N12 gives the orthorhombic ordered Hf₀.₅Ti₀.₅Si₂ (1 0 0) surface (Pmma) (9.0 Å thick) (remark: doubtful: it includes the strain energy of another functional's geometry) a surface energy σ of 2.08 J/m2.
SevenNet-l3i5+D3(BJ) (machine-learned potential) predicts that the Ir_Cd defect in Sr2PbO4-type cadmium orthostannate (on 1 of 8 sublattice sites) has a substitutional energy of 3.89 eV.
PBEsol predicts that the trigonal BaIrGaO₆ (112̄0) surface (P312) (7.8 Å thick) has a surface energy σ of 0.62 J/m2.
HISS predicts that the V_Ba[0] defect in cubic BaPdP (P2₁3) (24 atoms per supercell) has a DOS near EF (about ±0.4 eV) of 0.351 states/eV per atom.
r2SCAN gives the tetragonal Cr₂TeO₆ (0 0 1) surface (P4₂/mnm) (9.1 Å thick) a surface energy σ of 1.61 J/m2.
HSE06 gives a neutral N vacancy (next to 3 Al and 1 Nb) in Nb3AlC2N2 (P3m1) (32-atom cell) a DOS near EF (about ±0.4 eV) of 0.345 states/eV per atom.
r2SCAN+rVV10 gives a 2D sheet of monoclinic Pb₂HgO₂Cl₂ (C2/m) (1-layer slab) an average nearest-neighbor distance ⟨dNN⟩ of 2.401 Å, a thickness d from the bottommost to the topmost atom of 4.305 Å, an a of 3.900 Å and a unit-cell parameter b of 11.82 Å.
PBEsol gives Ti2NbCN2 (I4/mmm) a formation enthalpy of -1.45 eV atom⁻¹.
r2SCAN predicts that the Au_Ga[0] defect in hexagonal ScAuGa (P6̄m2) (36 atoms per supercell) (remark: doubtful) has a DOS near EF (about ±0.4 eV) of 0.420 states/eV per atom.
LDA predicts that the V_Sn[0] defect (site 4 of 5) in trigonal ordered Sn₀.₃₁₂₅Ge₀.₆₂₅Si₀.₀₆₂₅ (P3m1) (48 atoms per supercell) has a calculated HOMO-LUMO gap of 0.000 eV.
DSH predicts that tetragonal ordered Cd₀.₅Zn₀.₅I₂ (P4̄m2) has a calculated largest gap near EF of 4.245 eV and a calculated HOMO-LUMO gap of 4.245 eV.
r2SCAN gives the Zn_Sc defect (site 1 of 3) in monoclinic InSc₃O₆ (Cm) (doped with 16.7% zinc) a net μ_spin per cell of 1 Bohr magnetons and a maximum atom-resolved spin moment of 0.215 Bohr magnetons.
r2SCAN gives the ilmenite-type magnesium metagermanate (101̄1) surface (12.3 Å thick) an electron affinity (EA) of 3.00 eV.
PBEsol predicts that orthorhombic TiNb₃Al₆Pt₆ (Pmm2) has a volume per atom of 15.4 Å3/atom.
HSE06 gives the tetragonal HfCo₂Al₅ (1 0 0) surface (I4/mmm) (7.9 Å thick) a workfunction of 4.49 eV.
In the lab, SrTiO3 (I4/mcm) shows a band gap of 3.22 eV (perovskite, single crystal, 8 K, photoluminescence). TM predicts that antiferrodistortive strontium titanium oxide has a calculated largest gap near EF of 2.030 eV and a calculated HOMO-LUMO gap of 2.030 eV.
PBEsol gives monoclinic GaAlBAs₃ (Cm) a lowest optical-branch frequency at the BZ center (negative for an imaginary mode) of 82.01 1/cm.
r2SCAN predicts that rhombohedral ordered In₀.₂₅Ga₀.₃₇₅Al₀.₃₇₅N (R3m) has an a of 3.012 Å and a c of 59.55 Å.
HSE12 gives the (11-20) surface of BeHgS2 (R3m) (3.7 Å film) an ionisation energy of 7.12 eV.
OFR2 predicts that the Cd_In defect (7-fold site) in rhombohedral Pt₃In₄ (R3̄m) (on 1 of 16 sublattice sites) (remark: doubtful: it includes the strain energy of another functional's geometry) has a substitutional energy of 0.44 eV.
HSE06 predicts that Hf substituting for Ta in Ta3Al2C (P4132) (1 in 12) (remark: doubtful: it includes the strain energy of another functional's geometry) has a substitutional energy of -0.13 eV.
When NdPt (phase not stated) is measured, the formation enthalpy is -208.8 kJ/mol (298 K, high temperature calorimetry). MS-B86bl predicts that orthorhombic NdPt (Cmcm) (remark: doubtful: it includes the strain energy of another functional's geometry) has a formation enthalpy of -1.19 eV atom⁻¹.
r2SCAN gives Ni substituting for Au in LaAuAgGe2 (I-4m2) (20% Ni) an a of 4.382 Å, a c of 10.67 Å, an average of the 4 shortest interatomic distances from the doping site of 2.429 Å and a relative variation of the volume per atom of -1.766 %.
r2SCAN gives the Oᵢ[0] defect in tetragonal VNi₁₄Ge (P4/mmm) (32 atoms per supercell) a largest displacement of a host atom of 0.319 Å.
PBEsol predicts that the tetragonal Rb₂ZrCl₄Br₂ (1 0 1) surface (I4/m) (11.9 Å thick) has an electron affinity (EA) of 3.43 eV.
HSE06 gives the Rb_Ba defect in hexagonal BaNiO₃ (barium nickelate) (P6₃mc) (on 1 of 6 sublattice sites) a calculated largest gap near EF of 3.075 eV and a calculated HOMO-LUMO gap of 0.000 eV.
Measurements on Se (phase not stated) find a work function of 5.9 eV (clean surface in vacuum). PBEsol gives the (111) surface of Se (Pm-3m) (6.4 Å film) (remark: doubtful) a workfunction of 4.99 eV.
rev-vdW-DF2 predicts that the V_Zr[0] defect (site 1 of 2) in hexagonal ordered Zr₃Ga₀.₅Al₀.₅ (P6̄m2) (supercell size: 24 atoms, reference: pure elements) (remark: doubtful: it includes the strain energy of another functional's geometry) has a formation energy of 1.88 eV.
Experimentally, Ba2Cd (I4/mmm) has a volume of 46.23 Å³/atom (diffraction). r2SCAN predicts that Ba2Cd (I4/mmm) has a volume per atom of 47.5 Å3/atom.
PBEsol gives the trigonal LiCeCu₂P₂ (112̄0) surface (P3̄m1) (7.9 Å thick) (remark: doubtful) a DOS near EF (about ±0.2 eV) of 1.357 states/eV per atom.
HSE06 predicts that RuNi2Pt2Pd (I-4m2) (remark: doubtful) has a formation enthalpy of -0.15 eV atom⁻¹.
HSE06 predicts that the tetragonal Pt₇AlGe₂ (1 0 0) surface (I4/mmm) (4.0 Å thick) has a DOS near EF (about ±0.2 eV) of 0.380 states/eV per atom.